Experiment gives RuO2 (P42/mnm) a volume of 10.46 Å³/atom (diffraction). r²SCAN gives tetragonal RuO2 (space group P42/mnm) a volume of 10.4 Å³ per atom. r²SCAN gives L11 CuNi a volume of 10.9 Å³ per atom. SevenNet-0 (machine-learned potential) gives rhombohedral GeSi6C7 (space group R3m) a volume of 10.7 Å³ per atom. PBE predicts that monoclinic WTaSi4 (space group C2/m) (uniaxial [100] strain of +3%) has a volume of 14.5 Å³ per atom. r²SCAN predicts that rhombohedral Pb2NCl (space group R-3m) (under 2 GPa) has a volume of 21.6 Å³ per atom. Experimentally, ZrPtSi (Pnma) has a volume of 16.17 Å³/atom (295 K, diffraction). PET-OMat-S+D3(BJ) (machine-learned potential) gives ZrPtSi (space group Pnma) a volume of 16.0 Å³ per atom. EAM (force field) predicts that tetragonal Cu7Ag2Au3 (space group P-4m2) has a volume of 14.2 Å³ per atom. r²SCAN predicts that orthorhombic WTiO5 (space group Amm2) (uniaxial [001] strain of +3%) has a volume of 13.1 Å³ per atom. In experiments on unstrained SnO2 (P42/mnm), the volume is 11.92 Å³/atom (diffraction). PBE+D3 gives hexagonal SnO2 (space group P63mc) (+1.5% biaxial strain parallel to (0001)) a volume of 13.2 Å³ per atom. Experiment gives unstrained SiC (P3m1) a volume of 10.34 Å³/atom (diffraction). PET-MAD-S 1.6 (machine-learned potential) predicts that 10H-SiC (space group P3m1) (+1.2% uniaxial strain along [1-100]) has a volume of 10.4 Å³ per atom. In experiments on NbN (P63/mmc), the volume is 10.55 Å³/atom (diffraction). optB86b-vdW gives δ′-NbN a volume of 10.6 Å³ per atom. r²SCAN gives tetragonal ZrCoP2 (space group P4/nmm) a volume of 14.3 Å³ per atom. PET-MAD-S 1.6 (machine-learned potential) predicts that Au4PbSnP4 (space group Amm2) has a volume of 20.9 Å³ per atom. GFN1-xTB (tight binding) gives rhombohedral Sn2GeSi (space group R3m) (under 0.5 GPa) a volume of 27.7 Å³ per atom. PBEsol predicts that rhombohedral In5PAs4 (space group R3m) has a volume of 27.7 Å³ per atom. MACE-MPA-0 (machine-learned potential) gives Hf3V3Al6C10 (space group P-3m1) (-0.75% biaxial strain in the (0001) plane) a volume of 11.0 Å³ per atom. GFN1-xTB (tight binding) predicts that monoclinic GeSi2N4 (space group Pm) (+0.8% biaxial strain parallel to (001)) has a volume of 11.9 Å³ per atom. Measurements on Ti6O (P-31m) find a volume of 15.43 Å³/atom (diffraction). PBEsol gives trigonal Ti6O (space group P-31m) a volume of 14.8 Å³ per atom. PBEsol gives rhombohedral InSc4N5 (space group R-3m) (+0.8% biaxial strain parallel to (0001)) a volume of 11.6 Å³ per atom. SevenNet-0 (machine-learned potential) predicts that tetragonal La2CaS4 (space group I-42d) has a volume of 23.5 Å³ per atom. PET-OMat-S+D3(BJ) (machine-learned potential) gives trigonal SnHfSSe3 (space group P3m1) a volume of 24.2 Å³ per atom. MS2 gives AuCl (space group Fm-3m) a volume of 21.2 Å³ per atom. rev-vdW-DF2 predicts that rhombohedral ZnHgTe2 (space group R3m) (+1% biaxial strain parallel to (0001)) has a volume of 33.6 Å³ per atom. PBEsol gives rhombohedral NbTaLiNaO6 (space group R3) a volume of 11.3 Å³ per atom.